Calculations on Al3Ga3S6TeSe2 in Cm (+3% biaxial strain in the (001) plane) with DFT (PBEsol) yield an electron effective mass of 0.22 m_e.
With DFT (PBEsol), we obtain for trigonal Zn2CaO3 in P3m1 (remark: without LO-TO splitting) a highest zone-center phonon of 584 cm-1.
With DFT (PBEsol), we obtain for TiS in P-6m2 a volume of 14.3 Å³/atom. In the lab, TiS (R-3m) shows a volume of 14.86 Å³/atom (diffraction).
With MACE-MPA-0 (machine-learned potential), we obtain for Ag3BiSe4 in Pc a volume of 29.3 Å³/atom.
Calculations on monoclinic HfCs2O3 in P2_1/c with MACE-MPA-0 (machine-learned potential) yield a formation energy of -2.56 eV/atom.
Calculations on monoclinic ZnCa2Sb2 in C2/m (+2% (010) biaxial strain) with HSE06 hybrid DFT yield a calculated band gap of 0.21 eV.
Calculations on tetragonal Ni9Pd2Co in I4/mmm (67% unlike-species pairs, I4/mmm ordering) with r2SCAN meta-GGA yield a magnetic moment of 0.77 μB/atom.
With PET-OMat-S (machine-learned potential), we obtain for Mo4GaC2P in P-6m2 a bulk modulus of 188 GPa.
Calculations on GaAl3AsSb3 in P3m1 (-1% biaxial strain in the (10-10) plane) with DFT-LDA (remark: doubtful: the k-mesh, or the interpolation on it, may be too coarse) yield a density of states within about 0.2 eV of the Fermi level of 0.036 states/eV per atom.
Calculations on tetragonal copper monoxide (CuO) in P4_2/mmc (strained +3% in shear between [001] and [100]) with SG4 yield a calculated band gap of 0.00 eV.
Calculations on tetragonal carbon dioxide (CO2) in P4_2/mnm (external pressure of 2 GPa) with HSE06+D3 yield an electron effective mass of 0.72 m_e.
With OFR2, we obtain for tetragonal PdTi in P4/nmm a formation energy of -0.52 eV/atom.
Calculations on Mo2Re2S7Se in P3m1 (at 1.5 GPa) with r2SCAN+D3(BJ) yield a volume of 17.6 Å³/atom.
Calculations on a 2D slab of ScGeBiTe4 with r2SCAN meta-GGA yield a hole mass (harmonic mean over directions) of 0.422 m_e.
With DFT (PBEsol), we obtain for Ru2Ni3Al3Si2 in Amm2 (+2% biaxial strain in the (001) plane) a density of states within about 0.2 eV of the Fermi level of 0.332 states/eV per atom, an energy relative to the unstrained cell of 11.08 meV/atom and a mean in-plane stress, positive in tension of 7.131 GPa.
Calculations on Sr2Ca2Bi2Se in I4/mmm with PET-OMAD-S (machine-learned potential) yield a shear modulus (Hill average) of 19.90 GPa, a Young's modulus (Hill average) of 49.70 GPa, an elastic constant C11 of 81.29 GPa, an elastic constant C12 of 5.85 GPa, an elastic constant C13 of 11.44 GPa and an elastic constant C33 of 76.63 GPa.